According to LAK, KCNS (Pbcm) has an atomic volume of 20 Å^3/atom. As measured, it has a volume of 20.93 Å³/atom (diffraction). At the DFT-PBEsol level, cubic perovskite cesium cadmium fluoride (Pm-3m, #221) (under biaxial strain of +1% in the (001) plane) shows a theoretical density of 5.595 g/cm3, a mean nearest-neighbour distance of 2.417 Å, a shortest center-to-vertex distance in the Cs coordination polyhedron of 3.157 Å, a longest Cs–X distance (X = first-shell neighbor) of 3.183 Å and a (001) out-of-plane strain of -0.684 %. As measured, unstrained CsCdF3 (perovskite (cubic), Pm-3m) has a density of 5.639 g/cm³ (298 K, X-ray). At the MACE-MPA-0 (machine-learned potential) level, BaZrAl<sub>8</sub> (C2/m, #12) (remark: without LO-TO splitting) shows a maximum zone-center phonon frequency (no LO-TO splitting) of 362 1/cm. According to DFT-PBEsol, Ba<sub>3</sub>PbO (Pm-3m, #221) (fixed Sr<sub>3</sub>PbO cell) has a bulk elastic modulus of 81 GPa.